Calculated properties

With PBEsol, we obtain for MgCdZn2Se2S2 (space group C2) (-1.5% biaxial strain in the (001) plane) (remark: without LO-TO splitting) a highest Γ-point phonon frequency of 364 cm-1.

Calculations on In2Pb2O5 (space group No. 123) (at the lattice parameters of Ba2In2O5) with MACE-MPA-0 (machine-learned potential) (remark: without LO-TO splitting) yield a highest Γ-point phonon frequency of 579 cm-1.

With WC, we obtain for CdBr3 (space group No. 5) (remark: without LO-TO splitting) a highest Γ-point phonon frequency of 205 cm-1.

With r²SCAN, we obtain for Ta2AlCo5 (space group C222) (+2.4% uniaxial strain along [100]) (remark: without LO-TO splitting) a highest Γ-point phonon frequency of 375 cm-1.

Calculations on Al2Ga2BAs5 (space group No. 160) with r²SCAN (remark: without LO-TO splitting) yield a highest Γ-point phonon frequency of 641 cm-1.

Calculations on 3R-CuLaO2 (+2.4% (0001) biaxial strain) with PBEsol+U (remark: without LO-TO splitting) yield a highest Γ-point phonon frequency of 632 cm-1. In experiments on unstrained CuLaO2 (3-layer polytype, R-3m), the highest zone-centre phonon is 652 cm⁻¹ (powder, Raman).

Calculations on ordered Ba0.5Ca0.5Se (space group No. 194) with LDA (remark: without LO-TO splitting) yield a highest Γ-point phonon frequency of 250 cm-1.

Calculations on SnAg2STe2 (space group No. 156) with rev-vdW-DF2 (remark: without LO-TO splitting) yield a highest Γ-point phonon frequency of 180 cm-1.